Simulation summary

When ordered PbTe0.75Se0.25 (#47) is calculated with GGA-PBEsol, the bulk elastic modulus is 47 GPa.
We ran GGA-PBEsol on the (111) surface of L12 MnPt3 (Pm-3m) (6.7 Å film) and found that its avg. NN distance rNN is 2.710 Å, its slab thickness between the outermost nuclei is 4.568 Å and its shortest interatomic distance d_min is 2.690 Å.
We ran r²SCAN on the (10-10) surface of Sc-Al compound Sc2Al (#194) (4.2-Å-thick slab) and found that its avg. NN distance rNN is 2.849 Å, its slab thickness between the outermost nuclei is 3.133 Å and its shortest interatomic distance d_min is 2.730 Å.
When neutral V_N in ordered MgSn0.5Si0.5N2 (#82) (supercell size: 32 atoms) is calculated with GGA-PBEsol (remark: doubtful: the moment doesn't fit the electron count, so bands are partly filled on this k-mesh), the total spin magnetic moment of the cell is 0.857 μ_B and the largest local spin magnetic moment μ_spin is 0.115 μ_B.
When the (010) surface of barium silver titanium sulfide BaAg2TiS4 (#23) (10.5-Å-thick slab) is calculated with DFT-LDA, the surface energy γ is 0.4 J m⁻².
We ran DFT-LDA on the (010) surface of HFeSe2 (#58) (8.9-Å-thick slab) (remark: doubtful) and found that its DOS near EF (about ±0.2 eV) is 0.925 states/eV per atom, its spin polarization near the Fermi level is -44.80 % and its largest local spin magnetic moment μ_spin is 2.072 μ_B.
When the (110) surface of chalcopyrite silver gallium telluride (11.1-Å-thick slab) is calculated with r2SCAN+D3(BJ), the valence band maximum below the vacuum level is 5.4 eV.
When Pd3PtSiGe3 (Imm2) is calculated with DFT-LDA (remark: doubtful: it includes the strain energy of another functional's geometry), the excess enthalpy over a mechanical mixture of I4mm Pd4SiGe3 and I4mm Pt4SiGe3 is -3.842 meV per atom.
When neutral Bi_Ru in Bi2Ru2O7 (bismuth ruthenate) (#141) (supercell size: 44 atoms) is calculated with r²SCAN, the avg. 1NN radial relaxation around the defect (+ outward, − inward) is 0.237 Å and the largest atomic shift in the host crystal is 0.313 Å.
When a free-standing 2D crystal of Ga6Se3Te2S is calculated with WC (remark: doubtful), the E_vac − E_CBM is 3.4 eV.
When O_S in orthorhombic silicon disulfide (substituted fraction x = 1/24) is calculated with PBE+D3, the calculated widest DOS gap near the Fermi level EF is 2.666 eV and the calculated highest occupied to lowest unoccupied eigenvalue gap is 2.666 eV.
We ran r²SCAN on the (11-20) surface of ordered Hf0.5Zr0.5N (#187) (4.7-Å-thick slab) and found that its vacuum work function is 3.8 eV.
When neutral V_Se (next to 3 In) in ordered In0.75Ga0.25Te0.5Se0.5 (#156) (vs. pure elements, 32 atoms/cell) is calculated with MACE-MPA-0+D3(BJ) (machine-learned potential), the formation enthalpy is 2.4 eV.
When the indium lead iodide InPbI3 (#63) is calculated with PET-OMAD-S (machine-learned potential), the cell volume per atom is 39 Å^3/atom.
We ran PET-OMAD-S (machine-learned potential) on the tantalum tungsten molybdenum sulfide TaW2MoS8 (#1) (remark: doubtful: it includes the strain energy of another functional's geometry) and found that its ΔHf is -1.0 eV/atom.
When the (110) surface of chalcopyrite silver indium diselenide (#122) (6.4-Å-thick slab) is calculated with GGA-PBEsol, the valence band maximum below the vacuum level is 5.6 eV.
When Cu3TaSe2S2 (#35) is calculated with r²SCAN, the ΔHf is -0.7 eV/atom.
We ran WC on B3C6P2N (#1) and found that its calculated bandgap is 1.5 eV.
When ordered BiSbSe0.5S0.5Te2 (#8) is calculated with GGA-PBEsol, the excess enthalpy over a mechanical mixture of Cm BiSbSeTe2 and Cm BiSbSTe2 is 1.381 meV per atom.
We ran HSE on Bi_Te in wurtzite zinc telluride (substituted fraction x = 1/18) (remark: doubtful) and found that its total spin magnetic moment of the cell is 1 μ_B.
We ran PBE+D3(BJ) on neutral I_i in zinc zirconium iodide ZnZrI6 (#146) (supercell size: 32 atoms) and found that its total spin magnetic moment of the cell is 1 μ_B and its largest local spin magnetic moment μ_spin is 0.273 μ_B.
When RhB (P63/mmc) is calculated with GGA-PBEsol, the DOS near EF (about ±0.2 eV) is 0.132 states/eV per atom.
We ran PBE+D3(BJ) on a free-standing 2D crystal of Bi2Te3 (bismuth(III) telluride) (#166) (1 ML) and found that its avg. NN distance rNN is 3.093 Å, its vertical distance between the top and bottom atoms is 7.576 Å and its unit-cell parameter a is 4.349 Å.
We ran GGA-PBEsol on Al_Mg in Cu-Mg compound CuMg (#221) (substituted fraction x = 1/16) and found that its DOS near EF (about ±0.4 eV) is 0.293 states/eV per atom.
When a (110) surface slab of LiCl (lithium chloride) (about 7 Å thick, with silver in place of the outermost lithium) is calculated with PW91, the E_vac − E_CBM is 4.0 eV.
We ran DFT-LDA on Se_S in rock-salt strontium sulphide (#225) (substituted fraction x = 1/27) (remark: doubtful: it includes the strain energy of another functional's geometry) and found that its energy of substitution is 0.6 eV.
As measured, ZnS0.2Se0.8 (P63mc) has a band gap of 2.84 eV (nanostructure, UV-vis absorption edge). We ran GGA-PBE on the (11-20) surface of Zn5SSe4 (R3m) (8.0 Å film) and found that its calculated smallest valence-to-conduction band gap at the same k-point is 1.942 eV.
When the (10-10) surface of scandium aluminum nitride Sc2AlN3 (#164) (8.1-Å-thick slab) is calculated with GGA-PBEsol, the valence band maximum below the vacuum level is 4.0 eV.
We ran GGA-PBEsol on Ga substituting for Al in α-NaAlO2 (R-3m) (1 in 16) and found that its unit-cell parameter a is 2.881 Å, its cell length c is 15.91 Å, its average distance from the dopant site to its 6 nearest neighbors is 1.999 Å and its atomic volume change ΔΩ/Ω0 is 0.570 %.
When Cd substituting for In (next to 2 As and 2 Sb) in In4AsSb3 (Amm2) (25% Cd) is calculated with GGA-PBE, the calculated highest occupied to lowest unoccupied eigenvalue gap is 0.000 eV.
When neutral V_Si (next to 3 C and 1 Si) in SnSi4C (#156) (-1.6% biaxial epitaxial strain on (0001) (ordered-phase indexing), 24-atom simulation cell) is calculated with GGA-PBEsol, the DOS near EF (about ±0.4 eV) is 0.254 states/eV per atom.
Experimentally, bulk LiNbO3 (R3c) has an optical gap of 3.68 eV (direct, stoichiometric composition). We ran GGA-PBEsol on the (0001) surface of ilmenite LN (18.9-Å-thick slab) and found that its calculated bandgap is 4.0 eV.